Formula & Space group & Case & Functional & Remark & Highest-frequency Γ mode without LO–TO splitting [cm-1] & measured \\
\hline
NaLiSc2Te4 & P4/mmm & - & PET-OMAD-S (machine-learned potential) & without LO-TO splitting & 262 & - \\
tetragonal BaTiO$_3$ & No. 99 & -1% uniaxial strain along [100] & GGA-PBEsol & without LO-TO splitting & 526 & unstrained BaTiO3 (P4mm): highest zone-centre phonon = 519 cm⁻¹ (polycrystal, Raman) \\
Hg2SSe & P3m1 & - & SevenNet-0 (machine-learned potential) & without LO-TO splitting & 222 & - \\
trigonal ordered In$_{0.5}$Ga$_{0.5}$Sb & No. 156 & -1% biaxial strain in the (0001) plane & CHGNet 0.3.0 (machine-learned potential) & without LO-TO splitting & 145 & - \\
Hf2TiC3 & I4/mmm & - & r²SCAN & without LO-TO splitting & 708 & - \\
tetragonal ordered Ge$_{0.75}$Si$_{0.25}$ & No. 115 & -1% uniaxial strain along [001] & rev-vdW-DF2 & without LO-TO splitting & 383 & - \\
CoPtNi2 & R-3m & - & EAM (force field) & without LO-TO splitting & 298 & - \\
marcasite FeS$_2$ & No. 58 & +2% biaxial strain in the (001) plane, other dimensions held & LDA & without LO-TO splitting & 462 & unstrained FeS2 (Pnnm): highest zone-centre phonon = 455 cm⁻¹ (Raman scattering) \\
Sr3Hf2SnO9 & P-3m1 & - & MACE-MPA-0 (machine-learned potential) & without LO-TO splitting & 797 & - \\
hcp Au & P63/mmc & -0.5% biaxial strain in the (11-20) plane & SevenNet-l3i5 (machine-learned potential) & without LO-TO splitting & 110 & - \\
tetragonal TiMoN$_2$ & No. 123 & - & GGA-PBEsol & without LO-TO splitting & 524 & - \\
monoclinic Cd$_5$ZnSSe$_5$ & No. 6 & - & Stillinger-Weber (force field) & without LO-TO splitting & 403 & - \\
tetragonal Sr$_2$TiSnO$_6$ & No. 123 & at 9 GPa & PET-OMAD-S (machine-learned potential) & without LO-TO splitting & 858 & - \\
SnBiSbS4 & - & sheet & GGA-PBE & without LO-TO splitting & 258 & - \\
tetragonal ordered KInI$_{0.5}$Cl$_{0.5}$Br & No. 99 & - & GGA-PBE & without LO-TO splitting & 135 & - \\
GaAlPAs & Pmm2 & +1% biaxial strain in the (001) plane & GGA-PBEsol & without LO-TO splitting & 423 & - \\
hexagonal CdTe & No. 180 & - & PBE+D3 & without LO-TO splitting & 167 & CdTe (F-43m): highest zone-centre phonon = 141 cm⁻¹ (Raman scattering) \\
L12 NbRu$_3$ & No. 221 & -2.4% biaxial strain in the (001) plane & r²SCAN & without LO-TO splitting & 217 & - \\
Y2BiO2 & I4/mmm & +0.75% biaxial strain in the (001) plane & LDA & without LO-TO splitting & 550 & - \\
rhombohedral PbSnBr$_4$ & No. 166 & - & LDA & without LO-TO splitting & 169 & - \\
cubic ordered Sn$_{0.125}$Si$_{0.875}$ & No. 215 & +0.5% biaxial strain in the (001) plane & GFN1-xTB (tight binding) & without LO-TO splitting & 439 & - \\
orthorhombic CdHgPCl & No. 25 & -2.4% biaxial strain in the (010) plane & MACE-MPA-0 (machine-learned potential) & without LO-TO splitting & 362 & - \\
ScAsSe$_2$Te & - & freestanding sheet & GGA-PBEsol & without LO-TO splitting & 280 & - \\
rhombohedral As$_2$Te$_2$S & No. 160 & - & PBE+D3(BJ) & without LO-TO splitting & 231 & - \\